DFT results

At the r2SCAN+D3 level, Sr2Si5N8 (space group Pmn2_1) shows a formation energy of -1.46 eV/atom. At the rev-vdW-DF2 level, Ba2BiInS5 (space group Cmc2_1) shows a theoretical least direct gap of 1.69 eV. At the DFT (r2SCAN) level, monoclinic cesium dihydrogen phosphate (space group P2_1/m) shows an isotropic shear modulus of 10.6 GPa, an isotropic Young's modulus of 27.8 GPa, an isotropic Poisson's ratio of 0.307, an elastic constant C11 of 82.9 GPa, an elastic constant C12 of 12.7 GPa and an elastic constant C13 of 10.1 GPa. According to r2SCAN+D4, C40 CrSi2 (space group P6222) has a theoretical band gap of 0.58 eV. Measurements on CrSi2 (P6222) find a band gap of 0.3 eV (approximate). At the DFT (PBEsol) level, Cs2MgSn3Se8 (space group P2_12_12_1) shows a formation energy of -0.72 eV/atom. At the vdW-DF-cx level, 1T-TiSe2 (space group P-3m1) shows an elastic constant C33 of 49.0 GPa, an elastic constant C44 of 19.8 GPa and an elastic constant C66 of 45.4 GPa. As measured, it has a C33 of 39 GPa (trigonal, single crystal, inelastic neutron scattering), a C44 of 14.3 GPa (trigonal, single crystal, inelastic neutron scattering) and a C66 of 39 GPa (trigonal, single crystal, inelastic neutron scattering). According to r2SCAN with independent particles and HSE06's gap, where absorption reaches 1 per μm, wittichenite (BiCu3S3) (r2SCAN-optimized structure) (remark: by direct transitions alone, 0.31 eV above the indirect gap) has a theoretical optical gap of 2.02 eV. As measured, it has an optical gap of 1.4 eV (direct forbidden Tauc fit, optical absorption). At the G₀W₀@r2SCAN level, ZrSiO4 (space group I41/amd) (on the r2SCAN structure) shows a theoretical least direct gap of 7.55 eV. At the PBE0 level, strontium magnesium fluoride (SrMgF4) (space group P2_1) (r2SCAN-optimized structure) shows a theoretical least direct gap of 9.86 eV. At the DFT (r2SCAN) level, BaV2O6·H2O (space group P2_12_12_1) shows a bulk modulus of 34 GPa. At the BLYP level, rock-salt NaCl (space group Fm-3m) shows a volume of 23.9 Å³/atom. In experiments on it, the volume is 22.43 Å³/atom (diffraction). According to LAK, VCl3 (space group R-3) has a lattice constant a of 6.116 Å and a lattice constant c of 17.266 Å. When it is measured, a = 6.01, c = 17.34 Å (single crystal).